DFT results

Crystal & Symmetry & System & Method & Remark & Result & measured \\
\hline
CoPt3 & R-3m & - & DFT (PBEsol) & - & cell length a 2.717 Å; c lattice constant 26.50 Å; density 18.95 g/cm^3; mean distance to the closest neighbouring atom 2.616 Å; smallest interatomic separation 2.583 Å & - \\
trizinc diantimonide (Zn3Sb2) & P-1 & - & WC & - & density of states within about 0.2 eV of the Fermi energy 0.036 states/eV per atom & - \\
LuHOSe & P2_1/m & (100) surface, film thickness 15.2 Å & optPBE-vdW & - & ionization potential 5.31 eV & - \\
SrMg2Rh & Cmcm & - & r²SCAN+SOC & - & density of states within about 0.4 eV of the Fermi energy 0.487 states/eV per atom & - \\
Hf2TiSe4Te2 & C2/m & nanosheet, thickness of 2 layers & HSE06+D3(BJ) & - & calculated band-gap energy 0.00 eV & - \\
Ga5P3As2 & C2 & (100) surface, 17.5 Å film & DFT-LDA & - & calculated band-gap energy 1.00 eV & bulk GaAs0.4P0.6 (alloy, F-43m): band gap = 2.1 eV (300 K) \\
Ca2Pd6Sn & P-3m1 & - & HSE06 hybrid DFT & - & density of states within about 0.2 eV of the Fermi energy 0.290 states/eV per atom & - \\
PtNi2Cu3 & P3m1 & (11-20) surface, 7.8 Å film & DFT (PBEsol) & - & mean distance to the closest neighbouring atom 2.416 Å; film thickness t from the outermost nuclear positions 6.756 Å; smallest interatomic separation 2.311 Å & - \\
Fe2Co & P-6m2 & Cu substituting for Co, 1 in 18 & r2SCAN meta-GGA & - & cell length a 2.493 Å; c lattice constant 12.95 Å; mean distance between the dopant and its 12 nearest neighbours 2.509 Å; volumetric strain based on volume per atom 17.53 % & - \\
TiNi2Te3 & P2_1/m & substitutional Zr impurity at the Ti site (Zr(Ti)), 1-in-4 replacement & HSE06 hybrid DFT & doubtful: it includes the strain energy of another functional's geometry & substitution energy E_sub -0.46 eV & - \\
copper tungstate (CuWO4) & P2_1/c & (001) surface, film thickness 7.9 Å & HSE06 hybrid DFT & not the ground state & calculated band-gap energy 3.11 eV & bulk CuWO4 (P-1): band gap = 2.3 eV \\
ZrRuPdGa & I-4m2 & neutral Ru antisite on the Zr site (Ru(Zr)), calculated in a cell of 32 atoms & r2SCAN meta-GGA & - & mean radial displacement of the defect's first coordination shell (positive outward) -0.072 Å; maximum displacement of a host atom from its unrelaxed position 0.132 Å & - \\
MoPt3 & P4/mmm & substitutional Mn impurity at the Mo site (Mn(Mo)), 1-in-9 replacement & vdW-DF-C09 & doubtful: the result may owe much to the strain of another method's geometry & M_tot per cell 3.432 μB; highest spin magnetic moment among all atomic sites 3.428 μB & - \\
Ga5Al2As2Sb5 & P1 & - & r2SCAN meta-GGA & - & cell length a 4.259 Å; b 5.990 Å; c lattice constant 15.36 Å & - \\
1T-tin diselenide & P-3m1 & - & HSEsol & - & calculated largest gap near E_F 1.220 eV; calculated gap between the highest occupied and lowest unoccupied levels 1.220 eV & band gap = 1.0 eV (CdI2 type (C6), indirect) \\
Al3B5N5P3 & Cm & - & HSE06+D3(BJ) & - & electron effective mass m* 0.86 mₑ & - \\